Formula & Space group & System & Theory & Remark & Result & measured \\
\hline
monoclinic Co4Ag4CuRu3 & Cm, #8 & - & r²SCAN & doubtful: the cell and its end members may not have kept one structure & mixing energy relative to CoAgCu and CoAgRu in the P2/m structure 9.891 meV/atom & - \\
Bi12O6GeS11 & Cmm2 & - & LDA & doubtful: the moment doesn't fit the electron count, so bands are partly filled on this k-mesh & calculated HOMO-LUMO gap 0.000 eV & - \\
Mo2S2SeTe & C2/m & sheet, 1 layer & rVV10 & - & energy of cleavage 0.44 J m-2 & - \\
orthorhombic Ga2GeO5 & Pnnm, #58 & - & r2SCAN+rVV10 & - & calculated widest band gap in the vicinity of the Fermi level 3.264 eV; calculated HOMO-LUMO gap 3.264 eV & - \\
α-Rb2Te (010) surface & - & 11.0 Å slab & WC & - & E_vac − E_VBM 2.81 eV & Rb2Te (phase not stated): ionisation energy 3.7 eV (photoemission threshold) \\
tetragonal MoCu5 & P4/mmm, #123 & Au substituting for Cu (site 2 of 3), 1 of 45 replaced & HSE06 & doubtful: it includes the strain energy of another functional's geometry & ΔE_sub -0.13 eV & - \\
Mg4BeZnS4Se2 & Amm2 & - & HSE06 & - & calculated electronic band gap 2.22 eV & - \\
monoclinic BaCaC2O6 (010) surface & P21/m, #11 & 10.4 Å slab & GGA-PBEsol & - & E_vac − E_VBM 6.11 eV & - \\
Fe3Ga & - & film with its surfaces parallel to the (10-10) planes, roughly 13 Å in thickness, outermost Fe sites occupied by Co & GGA-PBEsol & - & mean nearest-neighbor separation 2.444 Å; thickness d from the bottommost to the topmost atom 11.81 Å; nearest-neighbour separation between a substitutional atom and the host film 2.339 Å & - \\
orthorhombic Ru3Ga2Al (010) surface & Cmmm, #65 & 6.3 Å slab & r2SCAN+SOC & - & E_surf 1.86 J m-2 & - \\
LaCoGeN & P4/nmm & (100) surface, 9.6 Å film & r²SCAN & - & E_surf 1.61 J m-2 & - \\
trigonal HfZrCTe (11-20) surface & P-3m1, #164 & 3.5 Å slab & r²SCAN & - & mean nearest-neighbor separation 2.363 Å; film thickness (nucleus to nucleus) 3.587 Å; minimum nearest-neighbour distance 2.167 Å & - \\
Nb2TiSe6 & - & Cl substituting for Se (next to 1 Nb and 2 Ti) in a sheet, 1 in 18 & GFN1-xTB (tight binding) & - & D(E) averaged from about 0.4 eV below to about 0.4 eV above EF 0.951 states/eV per atom & - \\
trigonal SrLaAg2Ge2 & P-3m1, #164 & neutral La self-interstitial, 24-atom supercell, referenced to the pure elements & PET-OMat-S (machine-learned potential) & - & formation energy 1.22 eV & - \\
SrMgZnGe2 & I-4m2 & (100) surface, 4.4 Å film & r²SCAN & - & E_vac − EF 2.93 eV & - \\
cubic ZrBi & P213, #198 & - & r²SCAN & - & volume per atom 24.5 Å³/atom & ZrBi (Cmcm): volume 24.80 Å³/atom (293 K, diffraction) \\
monoclinic Cd5B3O9F & Cm, #8 & neutral B vacancy (site 2 of 2), 36-atom supercell, referenced to the pure elements & r²SCAN & doubtful: it includes the strain energy of another functional's geometry & formation energy 8.43 eV & - \\
orthorhombic BaPd3Ge & Imma, #74 & - & r2SCAN+rVV10 & - & D(E) averaged from about 0.4 eV below to about 0.4 eV above EF 0.396 states/eV per atom & - \\
orthorhombic Fe5CoPt4 (110) surface & Pmmm, #47 & 4.3 Å slab & GGA-PBEsol & - & mean nearest-neighbor separation 2.484 Å; film thickness (nucleus to nucleus) 2.459 Å; minimum nearest-neighbour distance 2.333 Å & - \\
tetragonal Ag2ZnIn & I4/mmm, #139 & Cd substituting for Ag, 1 of 16 replaced & r²SCAN & - & unit-cell edge length a 4.145 Å; unit cell dimension c 8.352 Å; mean dopant–neighbour distance over the 12 closest atoms 2.971 Å; relative change in mean atomic volume 0.905 % & - \\
MgPb2SnSe4 & C2/m & (010) surface, 4.2 Å film & HSE06 & - & calculated minimum direct band gap 2.543 eV & - \\
rhombohedral Nb3C2 (0001) surface & R-3c, #167 & 10.0 Å slab & r2SCAN+SOC & - & E_surf 3.34 J m-2 & - \\
marrite (AgPbAsS3) & - & (001) slab, 10.9 Å slab & HISS+SOC & doubtful: it includes the strain energy of another functional's geometry & E_surf 0.26 J m-2 & - \\
tetragonal VIr & - & - & GGA-PBEsol & - & D(E) averaged from about 0.4 eV below to about 0.4 eV above EF 1.069 states/eV per atom & - \\